Computed values

Mg11InSe4S8 (space group P1) (no spin) was studied in r2SCANh, where its computed band gap equals 1.43 eV. Within HSE06 hybrid DFT, AuTi2(PO4)3 (space group R-3c) is found to have a computed band gap of 3.27 eV. Within DD-RSH-CAM with spin-orbit coupling, Bi2Mg8Te5 (bismuth magnesium telluride) (space group I-4m2, tetragonal) is found to have a computed band gap of 1.39 eV. Within HSE06 hybrid DFT, Li5InTe3 (lithium indium telluride) (space group P-3m1, trigonal) is found to have a computed band gap of 0.86 eV. Rb2Cu3AlS4 (rubidium copper aluminum sulfide) (space group Ibam, orthorhombic) was studied in HSE06 hybrid DFT, where its computed band gap equals 3.01 eV. BiCuBr4 (bismuth copper bromide) (space group P4_122, tetragonal) was studied in HSE06 hybrid DFT, where its computed band gap equals 2.65 eV. Within HSE06 hybrid DFT, Ba2HgTeO6 (space group C2/m) is found to have a computed band gap of 2.12 eV. LiY2CuSe4 (space group P21/c) was studied in DD-r2SCANH with spin-orbit coupling, where its computed band gap equals 2.74 eV. BaPdSe (space group Cmcm) was studied in HSE06 hybrid DFT, where its computed band gap equals 0.89 eV. HfSn2 (space group P6222) was studied in HSE06 hybrid DFT, where its computed band gap equals 0.00 eV. Within HSE06 hybrid DFT, KAg2VO4 (potassium silver vanadium oxide) (space group C2/c, monoclinic) is found to have a computed band gap of 3.02 eV. Within HSE06 hybrid DFT, melanothallite (Cu2OCl2) is found to have a computed band gap of 3.14 eV. CdSn2F9 (cadmium tin fluoride) (space group P-1, triclinic) was studied in HSEsol, where its computed band gap equals 4.02 eV. V2Mo2O11 (vanadium molybdenum oxide) (space group P2_1/m, monoclinic) was studied in r2SCAN meta-GGA, where its computed band gap equals 1.60 eV. Within HSE06 hybrid DFT, Ac2S3 (actinium sulfide) (space group Pnma, orthorhombic) is found to have a computed band gap of 2.14 eV. Within HSE06 hybrid DFT, K27NaLi4Si32 (potassium sodium lithium silicide) (space group R3, rhombohedral) is found to have a computed band gap of 2.15 eV. Within HSE06 hybrid DFT, Na2ThMoO6 (sodium thorium molybdenum oxide) (space group Pna2_1, orthorhombic) is found to have a computed band gap of 4.28 eV. Cu2 S3 Si1 (space group Imm2, orthorhombic) was studied in HSE06 hybrid DFT, where its computed band gap equals 1.22 eV. Measurements on Cu2 S3 Si1 (phase not stated) find a band gap of 2.56 eV. Ti2SnO6 (space group P42/mnm) was studied in DD-r2SCANH with spin-orbit coupling, where its computed band gap equals 3.63 eV. Mg2In2Se5 (magnesium indium selenide) (space group Pm, monoclinic) was studied in HSE06 hybrid DFT, where its computed band gap equals 1.45 eV. Ba2 Cs1 O12 Re1 W2 (space group C2/c, monoclinic) was studied in r2SCAN meta-GGA, where its computed band gap equals 3.70 eV. Within r2SCAN meta-GGA, MnB4 (space group Pnnm) is found to have a computed band gap of 0.00 eV. Within G0W0 with spin-orbit coupling, K2Pb2O3 (potassium lead oxide) (space group I2_13, cubic) is found to have a computed band gap of 2.42 eV. Cl1 Lu1 O4 W1 (space group P4/nmm, tetragonal) was studied in r2SCAN meta-GGA, where its computed band gap equals 4.64 eV. ZnGa2SnN4 (space group Pmn21) was studied in DD-r2SCANH with spin-orbit coupling, where its computed band gap equals 2.38 eV. α-Mn2V2O7 (space group P-1) was studied in r2SCAN+U, where its computed band gap equals 1.26 eV. Measurements on Mn2V2O7 (beta, monoclinic thortveitite-like, C2/m) find a band gap of 1.75 eV (powder, UV-vis diffuse reflectance). As8 Bi4 O17 (space group Pc, monoclinic) was studied in r2SCAN+rVV10, where its computed band gap equals 1.90 eV. LaTa3O9 (space group Pmma) was studied in HSE06 hybrid DFT, where its computed band gap equals 3.84 eV. Measurements on LaTa3O9 (perovskite) find a band gap of 3.87 eV. Within DD-r2SCANH with spin-orbit coupling, Sr2P2S6 (space group P21/c) is found to have a computed band gap of 4.96 eV. Cs1 Cu1 Hf1 S2 Te1 (space group Cmcm, orthorhombic) was studied in HSE06 hybrid DFT, where its computed band gap equals 0.47 eV. NaBiTiO4 (space group P21/c) was studied in HSE06 hybrid DFT, where its computed band gap equals 3.94 eV. ordered Cs1.75Na0.25PtBr2Cl4 (space group Cmm2, orthorhombic) was studied in HSEsol, where its computed band gap equals 2.82 eV.